LiNbRuGe (F-43m) was studied in r2SCAN, where its V/N equals 14.1 Å^3/atom. Within r²SCAN+D3(BJ), ScPt₅Sb (P4/mmm) (under 1.5 GPa) is found to have a V/N of 16.9 Å^3/atom. Within PET-OMAD-S+D3(BJ) (machine-learned potential), gold(III) chloride (P2₁/c) (under 8 GPa) is found to have a V/N of 18.9 Å^3/atom. When AuCl3 (P21/c) at ambient pressure is measured, the volume is 26.81 Å³/atom (diffraction). Zr₂TiWN₄ (C2/m) (-1.5% biaxial strain parallel to (100)) was studied in PET-OMat-S (machine-learned potential), where its V/N equals 10.8 Å^3/atom. CuAgZnBr₄ (P1) (P1 configuration, 67% heteroatomic pairs) was studied in GFN1-xTB (tight binding), where its V/N equals 29.2 Å^3/atom. Mo₂GaC MAX phase (uniaxially strained by -0.75% along [112̄0]) was studied in PET-MAD-S 1.6 (machine-learned potential), where its V/N equals 13.2 Å^3/atom. Within AM05, NbCr₃Al₂C₂ (P3m1) is found to have a V/N of 11.7 Å^3/atom. BaYAgSe₃ (Cmcm) (-1% biaxial strain parallel to (001)) was studied in r2SCAN, where its V/N equals 26.8 Å^3/atom. In the lab, unstrained BaYAgSe3 (Cmcm) shows a volume of 26.36 Å³/atom (diffraction). Within r2SCAN, PdNiGe2 (P21/m) is found to have a V/N of 14.7 Å^3/atom. Hg₂Be₃Se₃Te₂ (Cm) (uniaxially strained by +1% along [010]) was studied in SevenNet-0 (machine-learned potential), where its V/N equals 24.1 Å^3/atom. Zr₃Cr₂C₂N₃ (R3m) was studied in MACE-MPA-0 (machine-learned potential), where its V/N equals 11.0 Å^3/atom. MnPd₃Ni₁₂ (P4/mmm) was studied in r2SCAN, where its V/N equals 11.6 Å^3/atom. Sn₅S₇ (P3̄m1) (-0.8% biaxial strain parallel to (0001)) was studied in rev-vdW-DF2, where its V/N equals 23.3 Å^3/atom. CaCdTi₄O₈ (Amm2) was studied in GFN1-xTB (tight binding), where its V/N equals 9.7 Å^3/atom. NbCo₂Ag (Fm3̄m) was studied in PET-OMat-S (machine-learned potential), where its V/N equals 13.8 Å^3/atom. Within r2SCAN, SbAl₄PAs₄ (Imm2) (under 2 GPa) is found to have a V/N of 23.6 Å^3/atom.